{"compound": "Sb", "space_group": "P6/mmm", "method": "SevenNet-0 (machine-learned potential)", "atomic volume [A^3/atom]": 29.0, "experiment": "Sb (R-3m): volume 30.20 Å³/atom (diffraction)"}
{"compound": "Mn3Fe3SnGe", "space_group": "P3m1", "system": "2 + 2 superlattice", "method": "DFT-LDA", "net magnetization [Bohr magnetons per atom]": 1.31}
{"compound": "WSeTe", "system": "isolated sheet, bilayer, one layer rotated by 180°, Te directly above Se", "method": "HSE06@PBE", "theoretical E_g (direct) [eV]": 1.436}
{"compound": "MoB4 (molybdenum tetraboride)", "space_group": "Immm, #71", "method": "r2SCAN meta-GGA", "average DOS within approximately ±0.4 eV of the Fermi level [states/eV per atom]": 0.096}
{"compound": "HfSeTe", "system": "isolated sheet", "method": "PBE+D3(BJ)", "ΔH_f [eV atom⁻¹]": -0.95}
{"compound": "Cu2InSb", "space_group": "Pmn2_1, #31", "method": "DFT (PBE)", "ΔH_f [eV atom⁻¹]": 0.05}
{"compound": "HfTiN2", "space_group": "C2/m, #12", "method": "r2SCAN+rVV10", "average DOS within approximately ±0.4 eV of the Fermi level [states/eV per atom]": 0.377}
{"compound": "PtSSe", "system": "sheet, two layers, parallel, Se over S", "method": "r2SCAN+rVV10", "remark": "doubtful", "ionization potential [eV]": 6.61}
{"compound": "Fe2CoPt3NiRh", "space_group": "Pm, #6", "system": "2/2 SL", "method": "SevenNet-0 (machine-learned potential)", "bulk modulus B_0 [GPa]": 190}
{"compound": "TaNbMo2As4", "space_group": "Pm, #6", "system": "1/1 SL", "method": "TPSS", "remark": "doubtful: it includes the strain energy of another functional's geometry", "ΔH_f [eV atom⁻¹]": -0.39}
{"compound": "InGa2N2Sb", "space_group": "Imm2, #44", "method": "PW91", "average DOS within approximately ±0.4 eV of the Fermi level [states/eV per atom]": 0.182}
{"compound": "B2CTe", "system": "isolated sheet, two monolayers in the same orientation, boron above tellurium", "method": "DFT (PBEsol)", "remark": "doubtful", "electron work function [eV]": 2.88}
{"compound": "NiBr2 (nickel bromide)", "system": "isolated sheet, untwisted bilayer, Br over a subsurface Br site of the other layer", "method": "DFT-LDA", "ionization potential [eV]": 6.04}
{"compound": "Y2Ir2MgAl", "space_group": "Pmma, #51", "system": "2/2 SL", "method": "r2SCAN+rVV10", "remark": "doubtful: it includes the strain energy of another functional's geometry", "ΔH_f [eV atom⁻¹]": -0.73}
{"compound": "GeSb2Te4 (GST124)", "system": "isolated sheet", "method": "rev-vdW-DF2", "a [Å]": 4.236, "avg. NN distance r_NN [Å]": 2.979, "geometric thickness (center to center of the outermost atoms) [Å]": 11.14}
{"compound": "Mo2S2TeSe", "space_group": "R3m, #160", "system": "1/1 SL", "method": "PBE+D3(BJ)", "D_calc [g/cm³]": 6.607, "avg. NN distance r_NN [Å]": 2.481, "a [Å]": 3.271, "unit cell dimension c [Å]": 37.65, "average distance from Se to its 3 nearest neighbors [Å]": 2.535, "average distance from Te to its 3 nearest neighbors [Å]": 2.704}